First-principles data

CdHgZnS3 (space group P3m1), copper-on-zinc substitution (Cu_{Zn}), under +2% of biaxial strain in the (0001) plane (on the ordered crystal's own axes), 1 in 4 by r2SCAN meta-GGA -> theoretical widest gap in the density of states around E_F 0.631 eV, theoretical energy separation between the highest filled and lowest empty states 0.000 eV
alpha-zirconium monosilicide (space group Pnma) by r2SCAN meta-GGA -> lattice constant a 7.007 Å, b-axis lattice constant 3.794 Å, lattice parameter c 5.314 Å, mass density 5.609 g/cm^3, avg. NN distance r_NN 2.601 Å, smallest interatomic separation 2.463 Å; vs observed: a = 6.968, b = 3.778, c = 5.291 Å (diffraction, on the paper's own axes), density = 5.56 g/cm³ (B27 orthorhombic)
BaSrRuSnO6 (space group I-4) by r2SCAN meta-GGA (remark: doubtful: it includes the strain energy of another functional's geometry) -> formation energy -2.21 eV atom⁻¹
ordered In0.5Ga0.5Sb (space group P3m1), (11-20) surface, 9.1 Å film by PBEsol+D3 -> EA 3.72 eV
ordered Sc0.75Al0.25N (space group R-3m), lead-on-scandium substitution (Pb_{Sc}) (site 1 of 2), 1 in 12 by DFT-LDA -> theoretical widest gap in the density of states around E_F 0.399 eV, theoretical energy separation between the highest filled and lowest empty states 0.000 eV
spinel iron chromium sulfide (space group Fd-3m), neutral sulfur self-interstitial (S_{i}), 28-atom cell by r2SCAN meta-GGA -> maximum displacement of a host atom from its unrelaxed position 1.103 Å
orthorhombic silver sulphate, (010) surface, 8.5 Å film by DFT-LDA -> theoretical E_g (direct) 1.394 eV
TiNb4AlC2 (space group P-6m2) by DFT (PBEsol) -> average DOS within approximately ±0.2 eV of the Fermi level 0.797 states/eV per atom
lithium zinc nitride (space group F-43m), (110) surface, 6.9 Å film by DFT (PBEsol) -> E_surf 1.08 J/m^2
Sc2TaNbN4 (space group P-6m2), (11-20) surface, 7.7 Å film by DFT (PBE) -> E_surf 2.81 J/m^2
K2PdC2 (space group P-3m1), (11-20) surface, 7.8 Å film by DFT (PBE) -> avg. NN distance r_NN 2.046 Å, slab thickness d between the centres of the outermost atoms 5.134 Å, smallest interatomic separation 1.272 Å
Cu2ZnSnS4 (space group I-42m), neutral Cu vacancy, 32-atom cell by DFT-LDA -> theoretical widest gap in the density of states around E_F 0.315 eV, theoretical energy separation between the highest filled and lowest empty states 0.000 eV
InP, (110) film, about 10 Å thick, with As for the outermost P by HSE06@PBE -> VBM depth below vacuum 5.28 eV
WAsBr (space group Pm) by PBE+D3(BJ) -> average DOS within approximately ±0.4 eV of the Fermi level 0.424 states/eV per atom
HfWTi2O8 (space group Cmm2) by DFT (PBEsol) -> lattice constant a 6.595 Å, b-axis lattice constant 6.705 Å, lattice parameter c 6.041 Å
InGaPSb (space group R3m), Zn substituting for In, 1 in 7 by PET-OMat-S (machine-learned potential) -> substitution energy E_sub -0.33 eV
scheelite strontium tungstate, neutral tungsten self-interstitial (W_{i}), 24-atom cell by SCAN -> theoretical widest gap in the density of states around E_F 2.130 eV, theoretical energy separation between the highest filled and lowest empty states 1.380 eV
Sc2InAlN4 (space group C2/m), (010) surface, 6.4 Å film by PET-OMat-S (machine-learned potential) -> E_surf 1.88 J/m^2
cesium chromium trichloride (space group C2/m), (100) surface, 18.6 Å film by DFT-LDA (remark: not the ground state) -> VBM depth below vacuum 3.30 eV
VW2NbS8 (space group Pmm2), arsenic-on-sulfur substitution (As_{S}) (next to 2 Nb and 1 W), 12.5% As by revTPSS (remark: doubtful: the average over energy may be far from the value at the Fermi level itself, and can even change the other way) -> average DOS within approximately ±0.4 eV of the Fermi level 0.481 states/eV per atom
In2SeS (space group R3m), sheet, 2 layers by PBE+D3(BJ) -> avg. NN distance r_NN 2.598 Å, distance between the outermost atomic planes 13.48 Å, average spacing between adjacent layers 8.206 Å
GaAlN2 (space group Pmc21), Zn substituting for Al, 1 in 8 by PBE+D3 (remark: doubtful: the moment doesn't fit the electron count, so bands are partly filled on this k-mesh) -> total spin moment m_s of the cell 0.734 μ_B, highest spin moment of any atom 0.093 μ_B
ordered Ga0.75Al0.25As (space group Pm) by DFT (PBE) (remark: doubtful: it includes the strain energy of another functional's geometry) -> formation energy -0.35 eV atom⁻¹
InScO3 (space group C2/m), (001) surface, 6.6 Å film by DFT (PBE) -> VBM depth below vacuum 6.53 eV